First-principles data

r2SCAN+D4 predicts that ZrCl3 [P-1] has a mean atomic volume of 25.4 Å³/atom. Experiment gives ZrCl3 (C2/m) a volume of 40.84 Å³/atom (diffraction).
HSE predicts that monoclinic RbTe4 [P2_1/c] has a computed minimum direct band gap of 0.52 eV and a bandgap calculated with spin–orbit coupling (SOC) of 0.42 eV.
r²SCAN gives AgMoO2(AsO4) [P212121] a ΔHf of -1.47 eV per atom.
HSE gives tetragonal Ag2HgI4 [I-4] a computed E_gap of 2.22 eV. As measured, Ag2HgI4 (I-4) has a band gap of 2.45 eV (nanostructure, diffuse reflectance).